Within r2SCAN meta-GGA, Ti2P in P-62m is found to have an atomic volume of 14.7 Å3/atom.
Within r²SCAN+rVV10, orthorhombic SnCl2 in Pnma is found to have an atomic volume of 28.9 Å3/atom. Experimentally, it has a volume of 26.49 Å³/atom (diffraction).
Within DFT (PBEsol), LaAu₂Si₂ in I4/mmm is found to have a resistivity of a square wire of width 8 nm at 300 K of 32.2 μΩ cm.
Within r2SCAN meta-GGA, Ni(OH)2 in P41212 is found to have an atomic volume of 7.1 Å3/atom. In the lab, Ni(OH)2 (P-3m1) shows a volume of 7.80 Å³/atom (293 K, diffraction).
CaP₂Br₂ in P2₁ was studied in r²SCAN+rVV10, where its electron effective mass for density of states calculations equals 0.73 mₑ, its minimum directional electron effective mass equals 0.21 mₑ, its heaviest principal electron mass equals 9.92 mₑ, its splitting between the lowest and next conduction bands at the conduction band minimum equals 0.18 eV, its DOS effective mass m_d* for holes equals 1.43 mₑ and its m_h* along the lightest direction equals 0.18 mₑ.
Within r²SCAN+rVV10, InSbCl6 in R3 is found to have a ΔE_f of -1.23 eV per atom.
Zn₅Zr₂Se₄Cl₁₀ in P2 was studied in a calculation of effective masses (r²SCAN on HSE06+D3's structure, without spin-orbit coupling), where its average hole effective mass equals 0.97 mₑ, its electron effective mass for density of states calculations equals 4.09 mₑ, its minimum directional electron effective mass equals 1.91 mₑ, its splitting between the lowest and next conduction bands at the conduction band minimum equals 0.05 eV, its DOS effective mass m_d* for holes equals 1.09 mₑ and its m_h* along the lightest direction equals 0.40 mₑ.
Within r2SCAN meta-GGA, cubic scandium fluoride is found to have a density of 2.59 g/cm³, an E_compound − E_competing phases of -4220 meV atom⁻¹ and a cohesive energy per atom of 5.92 eV per atom. Experimentally, it has a density of 2.5 g/cm³ and a cohesive energy of 5.86 eV per atom (heats of formation).
Nb2Se in C2/m was studied in r2SCAN meta-GGA, where its ΔE_f equals -0.62 eV per atom.
Within Boltzmann equation in PET-MAD, on a structure that the potential relaxed and DFT didn't, LuAP (LuAP) (temperature: 300) is found to have an orientationally averaged κ_ph at T = 300 K from the BTE with MLIP force constants of 9.92 W m-1 K-1, a κ_L along the highest-κ_L direction (BTE, MLIP, 300 K) of 10.99 W m-1 K-1, a lowest directional lattice thermal conductivity at 300 K from the Boltzmann transport equation with a machine-learning interatomic potential of 9.11 W m-1 K-1, an anisotropy factor κ_lat(max)/κ_lat(min) at T = 300 K from the BTE with MLIP force constants of 1.21, an average isotopically pure lattice thermal conductivity at 300 K (BTE, machine-learning potential) of 9.93 W m-1 K-1 and a mean relative phonon linewidth at 300 K (BTE, machine-learning potential) of 1.5 %. When it is measured, the thermal conductivity is 11 W/(m K) (perovskite, single crystal, undoped, approximate literature average).
CaPtH₂ in P4/mmm was studied in r2SCAN meta-GGA, where its lowest optical phonon frequency at Γ equals 148 cm-1 and its highest zone-centre vibrational wavenumber excluding the longitudinal-optical (LO) shift equals 1120 cm-1.
Within r2SCAN meta-GGA, Sc₂MgRu in P4/mmm is found to have a r2SCAN resistivity of a square wire of width 8 nm at 300 K of 14.6 μΩ cm.